formula	space group	experiment	functional	volume per atom [A^3/atom]
CaCu₄As₂	R3̄m, rhombohedral	-	r2SCAN meta-GGA	15.8
Li4ZnP2	P63mc	-	r2SCAN+rVV10	14.9
Zr₄CN₂Cl₂	P3̄m1, trigonal	-	r2SCAN+D4	15.4
LaGd₄Y₃O₈Te₂F₄	P4mm, tetragonal	-	r2SCAN meta-GGA	16.6
BeI₂	Pna2₁, orthorhombic	BeI2 (Ibam): volume = 34.29 Å³/atom (diffraction)	r2SCAN meta-GGA	33.6
CaZnBr₄	Pnma, orthorhombic	-	r2SCAN+rVV10	30.8
ThMnB₄	Pbam, orthorhombic	-	r2SCAN meta-GGA	10.8
CsPbSb	P63mc	-	r2SCAN+rVV10	42.5
Y₁₅Bi₄Mg₅AsSe₁₅	Pmm2, orthorhombic	-	r2SCAN+rVV10	24.7
SrTiSiO₅	C2/c, monoclinic	-	HSE06+D3	11.8
CuZn₂Sb₂O₈	C2/m, monoclinic	-	r2SCAN meta-GGA	11.9
PtI₂	Pmna, orthorhombic	-	r2SCAN meta-GGA	38.6
1T-ZrS2	P-3m1	-	r2SCAN+rVV10	22.9
Co₄RhIr	P4/mmm, tetragonal	-	r2SCAN meta-GGA	12.3
TiNb₂	Fmmm, orthorhombic	-	r2SCAN meta-GGA	17.8
L12 Fe₃Al	Pm3̄m, cubic	-	r2SCAN meta-GGA	12.1